Calculated properties

Crystal	Symmetry	Method	Result	experiment
Sn3CuAu2	P6_3/mcm, #193	PBEsol	lowest Γ-point phonon frequency excluding acoustic modes (imaginary reported as negative) 39.68 cm⁻¹	-
3C-SiC	F-43m	PW91	average volume per atom 10.5 Å³ per atom	volume = 10.35 Å³/atom (diffraction)